Calculated properties

* Sc4AsTe3 (Cmmm, No. 65): DFT-r2SCAN pressure coefficient dω/dp of the highest optical phonon 4.2 cm-1/GPa, Grüneisen parameter of the highest-frequency mode 1.20, smallest Gruneisen parameter of phonon modes at 50 cm-1 and above 0.1, K0 70 GPa
* Hf2Al3C4 (P63/mmc, No. 194): DFT-r2SCAN pressure coefficient dω/dp of the highest optical phonon 4.5 cm-1/GPa, Grüneisen parameter of the highest-frequency mode 1.15, smallest Gruneisen parameter of phonon modes at 50 cm-1 and above 1.1, K0 206 GPa
* TaW (Imma, No. 74): DFT-r2SCAN pressure coefficient dω/dp of the highest optical phonon 1.8 cm-1/GPa, Grüneisen parameter of the highest-frequency mode 2.22, smallest Gruneisen parameter of phonon modes at 50 cm-1 and above 1.2, K0 255 GPa
* YFe6Ga6 (Immm): DFT-r2SCAN pressure coefficient dω/dp of the highest optical phonon 5.2 cm-1/GPa, Grüneisen parameter of the highest-frequency mode 2.13, smallest Gruneisen parameter of phonon modes at 50 cm-1 and above 1.06, K0 121 GPa
* Sc4RuAl3 (P4/mmm, No. 123): DFT-r2SCAN pressure coefficient dω/dp of the highest optical phonon 2.8 cm-1/GPa, Grüneisen parameter of the highest-frequency mode 0.80, smallest Gruneisen parameter of phonon modes at 50 cm-1 and above 0.8, K0 93 GPa
* hexagonal Gd2O3 (P-3m1): DFT-r2SCAN pressure coefficient dω/dp of the highest optical phonon 3.5 cm-1/GPa, Grüneisen parameter of the highest-frequency mode 1.03, smallest Gruneisen parameter of phonon modes at 50 cm-1 and above 0.85, K0 140 GPa; vs experiment: Gd2O3 (Ia-3): bulk modulus 125 GPa (powder, equation of state)
* Li8NbO6 (P-1, No. 2): DFT-r2SCAN pressure coefficient dω/dp of the highest optical phonon 6.5 cm-1/GPa, Grüneisen parameter of the highest-frequency mode 1.00, smallest Gruneisen parameter of phonon modes at 50 cm-1 and above 0.38, K0 105 GPa
* 3R-AgAlO2: DFT-r2SCAN pressure coefficient dω/dp of the highest optical phonon 4.9 cm-1/GPa, Grüneisen parameter of the highest-frequency mode 1.18, smallest Gruneisen parameter of phonon modes at 50 cm-1 and above -1.2, K0 172 GPa
* ε-FeSi: DFT-r2SCAN pressure coefficient dω/dp of the highest optical phonon 3.6 cm-1/GPa, Grüneisen parameter of the highest-frequency mode 1.55, smallest Gruneisen parameter of phonon modes at 50 cm-1 and above 1.02, K0 196 GPa; vs experiment: bulk modulus 173 GPa (B20, ultrasonic spectroscopy)
* delafossite AgFeO2 (R-3m, No. 166): r²SCAN+U pressure coefficient dω/dp of the highest optical phonon 5.3 cm-1/GPa, Grüneisen parameter of the highest-frequency mode 1.20, smallest Gruneisen parameter of phonon modes at 50 cm-1 and above -0.9, K0 143 GPa
* ordered Mg0.5Cd0.5Te (Pmc21, No. 26): r²SCAN+rVV10 pressure coefficient dω/dp of the highest optical phonon 9.1 cm-1/GPa, Grüneisen parameter of the highest-frequency mode 1.42, smallest Gruneisen parameter of phonon modes at 50 cm-1 and above -1.3, K0 40 GPa
* Ru2Si3 (Pbcn, No. 60): DFT-r2SCAN pressure coefficient dω/dp of the highest optical phonon 3.6 cm-1/GPa, Grüneisen parameter of the highest-frequency mode 1.52, smallest Gruneisen parameter of phonon modes at 50 cm-1 and above -2.6, K0 216 GPa